formula & experiment & theory & volume [Å³/atom] \\
\hline
orthorhombic PdGe & volume = 15.75 Å³/atom (diffraction) & DFT-PBEsol & 15.8 \\